Calculated properties

* rhombohedral AgBiS2 (space group No. 166): DFT-PBE cell volume per atom 29.4 Å3/atom; vs measured: AgBiS2 (P-3m1): volume = 22.79 Å³/atom (diffraction)
* Sn5STe4 (space group I4/mmm), -0.5% biaxial strain in the (001) plane: PET-OMAD-S (machine-learned potential) cell volume per atom 29.3 Å3/atom
* orthorhombic Sn2GeSi (space group No. 25), +2% biaxial strain in the (001) plane: DFT-PBEsol (remark: doubtful) electronic DOS in a window of about ±0.2 eV centered on the Fermi energy 0.067 states/eV per atom
* As2Se3, freestanding sheet, +2.4% biaxial strain in its plane: DFT (r2SCAN) (remark: doubtful: it relaxed to a cell whose proportions differ from the given one's by over 8%) strain energy per atom 5.510 meV/atom, mean normal membrane stress (tension positive) 0.664 N/m
* orthorhombic Fe2Co3Ni3 (space group No. 47): DFT (LDA) cell volume per atom 10.2 Å3/atom
* tetragonal Cu2InGaSe4 (space group No. 82), -2% biaxial strain in the (001) plane: PET-MAD-S 1.6 (machine-learned potential) strain energy per atom 3.693 meV/atom, mean in-plane stress (negative in compression) -1.286 GPa
* trigonal ScGa3Al2N6 (space group No. 156): HSE06+D3(BJ)-ATM computed minimum direct band gap 3.867 eV
* alpha-Zr (space group P63/mmc): LDA+SOC (remark: doubtful) mean Fermi speed 2.825 10⁵ m/s
* orthorhombic Au3TaS2Te2 (space group No. 35): DFT (LDA) cell volume per atom 26.4 Å3/atom
* orthorhombic Ta2VCN2 (space group No. 38): DFT (LDA) electronic DOS in a window of about ±0.2 eV centered on the Fermi energy 0.202 states/eV per atom
* orthorhombic Al2NP (space group No. 38): PBE+D3(BJ) cell volume per atom 14.2 Å3/atom
* Mn2PCl (space group R-3m): PET-OMat-S (machine-learned potential) (remark: doubtful: it relaxed to a cell whose proportions differ from the given one's by over 8%) cell volume per atom 16.9 Å3/atom
* isoferroplatinum (Pt3Fe): revPBE magnetic moment 1.09 μ_B/atom; vs measured: Fe0.25Pt0.75 (alloy, Fm-3m): saturation moment per atom = 0.94 μB (4.2 K, magnetization)
* SnSb2Te4, freestanding sheet, +1.5% biaxial strain in its plane: HSE06@PBE conduction band minimum below the vacuum level 4.36 eV
* rhombohedral Co2Ni3Si10 (space group No. 166), +1.6% biaxial strain in the (0001) plane: MACE-MPA-0 (machine-learned potential) strain energy per atom 6.149 meV/atom, mean in-plane stress (negative in compression) 4.501 GPa
* trigonal Ga4TeSe3 (space group No. 156), +1% biaxial strain in the (0001) plane, other dimensions held: PBE+D3(BJ) harmonic mean of the directional hole effective masses 0.119 m₀, strain energy per atom 1.524 meV/atom, mean in-plane stress (negative in compression) 1.054 GPa